Simulation summary

## Magnéli phase V9O17, -0.75% biaxial strain in the (001) plane
r²SCAN results
DOS spin polarization near E_F: 99.74 %
mean in-plane normal stress in the tension-positive convention: -3.330 GPa

## trigonal C1 Ge3 Sn8 (P3m1)
v2-sregTM results
D(E) averaged from about 0.4 eV below to about 0.4 eV above E_F: 0.163 states/eV per atom

## monoclinic O4 Sc1 Y1 (Cm), +1% biaxial strain in the (001) plane
DD-r2SCANH results
calculated minimum direct band gap: 6.303 eV

## rhombohedral Al4 Co2 Ni1 (R-3m)
GGA-PBEsol results
D(E) averaged from about 0.2 eV below to about 0.2 eV above E_F: 0.423 states/eV per atom
polycrystalline shear modulus in the Voigt-Reuss-Hill approximation: 94.56 GPa
Young's modulus (Voigt–Reuss–Hill average): 236.0 GPa
C11: 296.3 GPa
C12: 99.34 GPa
C13: 87.23 GPa

## orthorhombic Bi1 Sb3 Ti2 (Fmm2)
vdW-DF results
average volume per atom: 24.4 A^3/atom

## monoclinic arsenic (As) (C2/m)
r2SCAN+D3(BJ) results
D(E) averaged from about 0.4 eV below to about 0.4 eV above E_F: 0.115 states/eV per atom
polycrystalline shear modulus in the Voigt-Reuss-Hill approximation: 29.50 GPa
Young's modulus (Voigt–Reuss–Hill average): 71.95 GPa
Poisson's ratio (Hill): 0.219
experimental value: As (R-3m): Young's modulus = 75.8 GPa

## hexagonal Ni7 Ta1 (P-6m2)
PBEsol+SOC results
D(E) averaged from about 0.2 eV below to about 0.2 eV above E_F: 1.377 states/eV per atom

## triclinic C18H14O2Se2 (P-1), on the lattice of C18H14O2S2
rVV10 results
remark: doubtful
CBM effective mass: 1.12 m₀

## hexagonal barium monoaluminate (BaAl2O4) (P6322), -1.2% biaxial strain in the (0001) plane
GGA-PBEsol results
CBM effective mass: 0.43 m₀

## tetragonal Fe1 P1 Ta4 (P4/mcc), +2.4% biaxial strain in the (001) plane
r²SCAN results
589 nm reflectivity: 55.22 %
n at 193 nm: 1.929

## Pb3HgSSe3 (Cm)
DFT-LDA results
harmonic average of the effective mass of holes over crystal directions: 0.311 m₀
polycrystalline shear modulus in the Voigt-Reuss-Hill approximation: 16.93 GPa
Young's modulus (Voigt–Reuss–Hill average): 43.02 GPa
Poisson's ratio (Hill): 0.271
longitudinal sound velocity v_l (polycrystalline): 2.498 km s⁻¹

## TaMnPd6 (P4/mmm), at 10 GPa
GGA-PBEsol results
transverse acoustic velocity v_T in polycrystalline form: 2.901 km s⁻¹
Debye characteristic temperature from elastic data: 400.5 K

## rhombohedral Hf1 In1 S2 (R-3m)
MACE-MPA-0 (machine-learned potential) results
E_f: -1.14 eV per atom

## rhombohedral Na2 O6 Se1 Zr1 (R-3), -2% biaxial strain in the (0001) plane
r²SCAN results
average volume per atom: 10.8 A^3/atom

## ZrAu4 (I4/m)
r2SCAN+SOC results
D(E) averaged from about 0.2 eV below to about 0.2 eV above E_F: 0.354 states/eV per atom

## triclinic C4H6Cl10Si4 (P-1)
GLLB-SC results
CBM effective mass: 1.07 m₀

## tetragonal Co3 Cr2 Cu1 (P4/mmm)
GGA-PBEsol results
total magnetic moment per atom: 0.08 μ_B/atom

## ScAgO2 (P63/mmc), on the lattice of LuAgO2
HSE results
calculated band gap: 3.53 eV
experimental value: unstrained ScAgO2 (R-3m): optical gap = 3.8 eV (powder, diffuse reflectance)

## orthorhombic B1 Co2 Fe1 (Pnma), -1.2% biaxial strain in the (010) plane
r²SCAN results
total magnetic moment per atom: 1.37 μ_B/atom

## Cu4Zn2SiGeSe4Te4 (Amm2)
r²SCAN results
average volume per atom: 24.1 A^3/atom

## tetragonal Br2 Cl4 Cs1 Ir1 Rb1 (I-4m2)
GGA-PBEsol results
bulk elastic modulus: 13 GPa

## rhombohedral Al7 P4 Sb3 (R3m)
optB88-vdW results
average volume per atom: 25.1 A^3/atom

## orthorhombic Pt4 Rh1 V3 (Amm2), at 8 GPa
r²SCAN results
D(E) averaged from about 0.2 eV below to about 0.2 eV above E_F: 0.952 states/eV per atom

## tetragonal C1 Ca1 Ru1 (P4/nmm)
PET-OMat-S (machine-learned potential) results
polycrystalline shear modulus in the Voigt-Reuss-Hill approximation: 30.66 GPa
Young's modulus (Voigt–Reuss–Hill average): 77.48 GPa
C11: 159.2 GPa
C12: 51.35 GPa
C13: 23.18 GPa
C33: 54.97 GPa

## brownmillerite barium indate, +1% biaxial strain in the (001) plane, other dimensions held
r²SCAN results
CBM effective mass: 0.26 m₀

## cubic Ge1 Ir1 Mn1 Mo1 (F-43m), -2% uniaxial strain along [001]
DFT-LDA results
D(E) averaged from about 0.2 eV below to about 0.2 eV above E_F: 0.354 states/eV per atom
average v_F: 3.416 10⁵ m/s
DOS spin polarization near E_F: 29.09 %
maximum spin magnetic moment on a single atom: 2.510 μ_B
magnetocrystalline anisotropy energy (positive for an easy axis): -0.077 meV atom⁻¹
MCA energy density (+ easy axis, − easy plane): -0.929 MJ/m³

## rhombohedral Bi1 Cl6 Li2 Tl1 (R-3), at 2 GPa
HSE results
average volume per atom: 26.9 A^3/atom

## Co2PdCu2 (C2/m), spins 120° spiral
DFT-LDA results
total magnetic moment per atom: 0.00 μ_B/atom

## triclinic C2H8ClNOSn (P-1)
HSE06+D3(BJ) results
E_f: -0.20 eV per atom

## C4H12F4O2Se2Sn2 (P-1), at 8 GPa
r2SCAN+D3(BJ)-ATM results
average volume per atom: 9.0 A^3/atom

## orthorhombic Nb1 Ni1 Si3 (Cmmm), +1.6% uniaxial strain along [001], other dimensions held
HSE results
calculated band gap: 0.00 eV

## tetragonal Al1 B4 N5 (I-4m2), -1% biaxial strain in the (100) plane
GFN1-xTB (tight binding) results
remark: doubtful
CBM effective mass: 2.19 m₀